We ran MACE-MPA-0 (machine-learned potential) on CuPt-ordered InGaAs2 ((0001) biaxial strain, ε = +1%) and found that its lowest optical-branch frequency at the BZ center (negative for an imaginary mode) is 50.14 1/cm.

We ran AM05 on antifluorite Li2S in Fm-3m (+2% biaxial strain in the (001) plane) and found that its lowest optical-branch frequency at the BZ center (negative for an imaginary mode) is 303.3 1/cm, its average high-frequency dielectric constant is 3.850, its static refractive index n(0) averaged over directions is 1.962 and its birefringence (ne − no) is -0.006.

We ran PBE+D3(BJ) on Sb2SeTe2 in R3m and found that its lowest optical-branch frequency at the BZ center (negative for an imaginary mode) is 53.74 1/cm.

When Ga2PAs in P3m1 is calculated with PBE, the lowest optical-branch frequency at the BZ center (negative for an imaginary mode) is 65.58 1/cm.

When trigonal MoCoNi in #156 is calculated with PET-OMat-S (machine-learned potential), the lowest optical-branch frequency at the BZ center (negative for an imaginary mode) is 103.9 1/cm.

When cubic Mg2AgCd in #225 is calculated with PBEsol, the lowest optical-branch frequency at the BZ center (negative for an imaginary mode) is 79.48 1/cm.

When TaVSiGe in Pmm2 is calculated with SevenNet-l3i5 (machine-learned potential) (remark: doubtful: it relaxed to a cell whose proportions differ from the given one's by over 8%), the lowest optical-branch frequency at the BZ center (negative for an imaginary mode) is -38.88 1/cm.

We ran MACE-MPA-0 (machine-learned potential) on orthorhombic CrAl2N3 in #59 (remark: not the ground state) and found that its lowest optical-branch frequency at the BZ center (negative for an imaginary mode) is 110.4 1/cm.

When tetragonal CoCuAl in #107 is calculated with PBEsol, the lowest optical-branch frequency at the BZ center (negative for an imaginary mode) is 210.1 1/cm.

When Mo6C5 in C2/m is calculated with PET-OMat-S (machine-learned potential), the lowest optical-branch frequency at the BZ center (negative for an imaginary mode) is 73.28 1/cm.

We ran PBE+D3(BJ) on α-TiNBr in #59 ((001) biaxial strain, ε = -1.5%) and found that its lowest optical-branch frequency at the BZ center (negative for an imaginary mode) is 68.95 1/cm.

When orthorhombic MgAg2 in #71 is calculated with LDA, the lowest optical-branch frequency at the BZ center (negative for an imaginary mode) is 112.8 1/cm.

We ran PET-OMAD-S+D3(BJ) (machine-learned potential) on sinoite (Si2N2O) ((010) biaxial strain, ε = -2.4%) and found that its lowest optical-branch frequency at the BZ center (negative for an imaginary mode) is 167.3 1/cm.

We ran PBE on orthorhombic CaMgSi in #62 and found that its lowest optical-branch frequency at the BZ center (negative for an imaginary mode) is 118.9 1/cm.

We ran PET-OMat-S (machine-learned potential) on cubic Pt2AgCu in #225 and found that its lowest optical-branch frequency at the BZ center (negative for an imaginary mode) is 96.40 1/cm.

When rhombohedral YAlO3 in #155 (at 2 gigapascals) is calculated with PBEsol, the lowest optical-branch frequency at the BZ center (negative for an imaginary mode) is 123.4 1/cm, the average high-frequency dielectric constant is 3.965, the static refractive index n(0) averaged over directions is 1.991 and the birefringence (ne − no) is -0.082. In experiments on YAlO3 (Pnma) at ambient pressure, the size of the birefringence is 0.017 (single crystal, at 589 nm). In experiments on YAlO3 (orthorhombic distorted perovskite (Pbnm), Pnma) at ambient pressure, the electronic permittivity is 3.7 (single crystal, along c, 300 K, spectroscopic ellipsometry). In experiments on YAlO3 (orthorhombic, Pnma) at ambient pressure, the refractive index is 1.938 (single crystal, at 589 nm, birefringent).